Benchmark for Cu3TaSe4 (P-43m)

Band gap: calculated: GGA-PBEsol 1.55 eV; vdW-DF-cx 1.54 eV; WC 1.55 eV; HSE 2.51 eV; GGA-PBE 1.60 eV; PBE0 3.33 eV; HSE12s 1.30 eV; r²SCAN+rVV10 1.74 eV; DFT-LDA 1.53 eV; r²SCAN 1.75 eV; HSEsol 2.46 eV; GLLB-SC 2.58 eV; GW (G0W0 from PBE) 0.79 eV; RPBE 1.64 eV | measured: 2.35 eV; 2.43 eV (powder, optical absorption); 2.36 eV (powder, optical measurement)
Lattice constant a: calculated: r²SCAN 5.586 Å; GGA-PBEsol 5.602 Å | measured: 5.661 Å (single crystal, 298 K, single-crystal X-ray diffraction); 5.662 Å (powder, X-ray diffraction); 5.664 Å (powder); 5.654 Å (powder)